Formula	Symmetry	Case	Theory	Volume [Å³/atom]	measured
rocksalt barium selenide	Fm-3m	-1% uniaxial strain along [111]	LDA+SOC	34	unstrained BaSe (Fm-3m): volume = 35.94 Å³/atom (diffraction)